First-principles data

TaO2Cl2 (Cmmm) / r2SCAN+rVV10 / net magnetic moment 0.00 μB/atom
cubic cuprous sulfide / DFT (r2SCAN) / volume 14.1 Å³/atom; vs measured: Cu2S (P43212): volume 15.02 Å³/atom (diffraction)
polonium(IV) oxide (PoO2) (Fm-3m) / r2SCANh / net magnetic moment 0.00 μB/atom
MnV4N5 (Cmcm) / DFT (r2SCAN) / largest atomic moment 3.15 μB / magnetisation 0.00 T / size of the spin polarisation at Fermi level 0.0 % / lead of parallel spins over the best other order -107 meV per magnetic atom
Cr3OsB2 (Cm) / DFT (r2SCAN) / bulk modulus 206 GPa
Zr2Sb (I4/mmm) / DFT (PBE) / density 7.40 g/cm³ / cohesive energy 5.68 eV/atom / states at Fermi level 0.82 per eV per atom
sodium lutetium sulfide (NaLuS2) (C2/m) / DFT (r2SCAN) / bulk modulus 59 GPa
BaMg2Sb2 (P-3m1) / DFT (r2SCAN) / volume 32.6 Å³/atom; vs measured: volume 31.92 Å³/atom (diffraction)
selenium(IV) chloride (SeCl4) (I-43m) / r2SCAN+D4 / net magnetic moment 0.00 μB/atom
NaRuTeO6 (P2/c) / r2SCAN+rVV10 / net magnetic moment 0.33 μB/atom
NaTaSb2O6 (P-31c) / DFT (r2SCAN) / formation energy -2.07 eV/atom
Na2LaBiS4 (I-4m2) / r2SCAN+rVV10 / formation energy -1.51 eV/atom
NiFe2TiO6 (R3), element: Fe / PBEsol+U+V (U and V by linear response) / largest moment of an atom by PBEsol+U+V 3.89 μB
ordered Mg0.5Cd0.5Rh (Fm-3m) / DFT (r2SCAN) / volume 15.6 Å³/atom
RbCoS2 (C2/c) / DFT (r2SCAN) / density 3.31 g/cm³ / energy above competing phases 13 meV/atom / cohesive energy 3.68 eV/atom / states at Fermi level 0.25 per eV per atom
Cs2PdPt2Se4 (Fmmm) / hybrid DFT (HSE06) / calculated least direct gap 1.60 eV